Task: estimate the PET-MAD-S 1.6 (machine-learned potential) result for N2 V1 W1 (P6̄m2, #187).
Answer: volume 9.4 Å³ per atom

Task: estimate the MACE-MPA-0 (machine-learned potential) result for AlB2-type titanium diboride (P6/mmm, #191).
Answer: volume 8.5 Å³ per atom
In the lab, TiB2 (P6/mmm) shows a volume of 8.55 Å³/atom (diffraction).

Q: What does PET-OMat-S (machine-learned potential) give for As1 Cl1 Ga2 (Pmn2₁, #31) (remark: doubtful: the cell's symmetry or starting geometry may have kept it from a lower structure)?
A: The volume is 22.6 Å³ per atom.

Task: estimate the GFN1-xTB (tight binding) result for zinc-blende Si₀.₅Ge₀.₅ (F4̄3m, #216).
Answer: volume 23.1 Å³ per atom

Q: What does LDA give for rock-salt columbium carbide (Fm3̄m, #225)?
A: The volume is 10.9 Å³ per atom.
In the lab, it shows a volume of 11.16 Å³/atom (diffraction).

Task: estimate the PET-MAD-S 1.6 (machine-learned potential) result for ordered In₀.₄Ga₀.₆N (C2, #5).
Answer: volume 12.9 Å³ per atom

Q: What does SevenNet-l3i5 (machine-learned potential) give for Al1 Hf1 Nb1 O8 Zr1 (I4̄, #82)?
A: The volume is 10.9 Å³ per atom.

Q: What does GGA-PBE give for Mg3HgGe2Se8 (C2)?
A: The volume is 27.3 Å³ per atom.

Task: estimate the GGA-PBEsol result for LiGd3Ag4 (Im-3m).
Answer: volume 22.3 Å³ per atom

Task: estimate the GGA-PBEsol result for Al1 Ga3 N2 P2 (P3m1, #156).
Answer: volume 15.5 Å³ per atom

Task: estimate the r²SCAN result for Ag3 H4 Li1 Pd2 (Amm2, #38).
Answer: volume 11.2 Å³ per atom

Task: estimate the GGA-PBE result for elemental selenium (Se) (C2, #5) (remark: doubtful: it relaxed to a cell whose proportions differ from the given one's by over 8%).
Answer: volume 29.6 Å³ per atom
Experimentally, Se (P21/c) has a volume of 29.81 Å³/atom (299 K, diffraction).

Q: What does GGA-PBE give for Co1 Ni1 Si4 (P4/mmm, #123)?
A: The volume is 13.0 Å³ per atom.

Task: estimate the SevenNet-0 (machine-learned potential) result for rock-salt PbSe (Fm-3m).
Answer: volume 30.1 Å³ per atom
Experimentally, it has a volume of 28.71 Å³/atom (diffraction).

Task: estimate the GGA-PBE result for Ge1 Si1 Ti1 (F222, #22).
Answer: volume 15.2 Å³ per atom

Q: What does GGA-PBE give for Cd8 S1 Se1 Te6 (Pmm2, #25)?
A: The volume is 34.1 Å³ per atom.

Q: What does GFN1-xTB (tight binding) give for Co1 Ir1 Ni2 Si4 (Pm, #6) (remark: doubtful: it relaxed to a cell whose proportions differ from the given one's by over 8%)?
A: The volume is 13.8 Å³ per atom.

Task: estimate the PET-OMAD-S (machine-learned potential) result for Ti2AlSi3 (Amm2).
Answer: volume 14.3 Å³ per atom

Q: What does GGA-PBEsol give for wurtzite InN (P63mc)?
A: The volume is 15.5 Å³ per atom.
In experiments on it, the volume is 15.39 Å³/atom (diffraction).

Q: What does GGA-PBEsol give for trirutile magnesium ditantalate?
A: The volume is 11.3 Å³ per atom.
In the lab, MgTa2O6 (P42/mnm) shows a volume of 11.38 Å³/atom (diffraction).

Q: What does PET-OMAD-S (machine-learned potential) give for Cl1 F1 Li2 (P4/mmm, #123)?
A: The volume is 12.7 Å³ per atom.

Task: estimate the GGA-PBEsol result for Ti3MoN2 (C2).
Answer: volume 12.2 Å³ per atom

Task: estimate the GGA-PBEsol result for Al1 Zr1 (P4/mmm, #123).
Answer: volume 18.8 Å³ per atom

Task: estimate the GGA-PBEsol result for Ga2 In6 S1 Te7 (Amm2, #38).
Answer: volume 29.3 Å³ per atom